Simulation summary

With r2SCAN, we obtain for CuGaSeTe (I212121, orthorhombic) a theoretical E_g of 0.54 eV. Measurements on CuGaSeTe (I-42d) find a band gap of 1.4 eV (film, optical transmittance and reflectance).
With r2SCAN, we obtain for As4BeCdSn2 (I-4, tetragonal) (remark: without LO-TO splitting) a highest-frequency Γ mode without LO–TO splitting of 473 cm⁻¹.
Calculations on ordered AgGaSe0.5S0.5Te (C2, monoclinic) with HSE06 yield a mean nearest-neighbour (NN) distance of selenium for a coordination number of 4 of 2.600 Å and a mean nearest-neighbour (NN) distance of sulfur for a coordination number of 4 of 2.463 Å.
With HSE06, we obtain for Ge2LaPdSn (I4mm, tetragonal) (remark: without LO-TO splitting) a highest-frequency Γ mode without LO–TO splitting of 219 cm⁻¹.
With optB88-vdW, we obtain for BW2 (I4/mcm, tetragonal) (+1.5% biaxial strain parallel to (110), zero out-of-plane strain) a DOS near E_F (about ±0.2 eV) of 0.586 states/eV per atom.
With PBEsol, we obtain for BaSrRhNiO6 (F-43m) (remark: doubtful) a lowest ω_opt(Γ) (< 0 if imaginary) of -101.1 cm⁻¹.
Calculations on LaRu2Sb2 (I4/mmm, tetragonal) with revTPSS yield a DOS near E_F (about ±0.2 eV) of 0.491 states/eV per atom.
With HSE06, we obtain for Na2O6TeTi (R3, rhombohedral) a lowest ω_opt(Γ) (< 0 if imaginary) of 158.8 cm⁻¹.
Calculations on BSe (P-3m1, trigonal) with optPBE-vdW yield a relative energy E_rel (reference: R-3m structure) of 1.89 meV/atom.
With PBEsol, we obtain for GaTi2Zn (I4/mmm, tetragonal) a DOS near E_F (about ±0.2 eV) of 0.882 states/eV per atom, an average electron speed at the Fermi level of 3.122 10⁵ m/s, a G_VRH of 59.31 GPa, an E_VRH of 154.0 GPa, a C11 of 189.3 GPa and a C12 of 76.87 GPa.
Calculations on GeSrTi (P4/nmm, tetragonal) with PBEsol yield a transverse acoustic velocity v_T in polycrystalline form of 2.157 km/s and a Debye temperature (elastic) of 236.9 K.
Calculations on Fe3PbSb2 (P-6m2, hexagonal) with HSE06 yield a lowest ω_opt(Γ) (< 0 if imaginary) of 51.69 cm⁻¹.
Calculations on rutile O2W (P42/mnm, tetragonal) (+1% equibiaxial strain in (100)) with HSE06 yield a DOS near E_F (about ±0.2 eV) of 0.230 states/eV per atom.
Calculations on ZnSnO3 (Amm2) (on the lattice of ZnGeO3) with r2SCAN (remark: without LO-TO splitting) yield a highest-frequency Γ mode without LO–TO splitting of 862 cm⁻¹.
Calculations on BInTi2Zr (P4/mmm, tetragonal) with r2SCAN yield a ΔH_f of -0.47 eV atom⁻¹.
With optB88-vdW, we obtain for 1T-PtS2 a mean atomic volume of 19.1 Å³/atom. As measured, it has a volume of 18.26 Å³/atom (diffraction).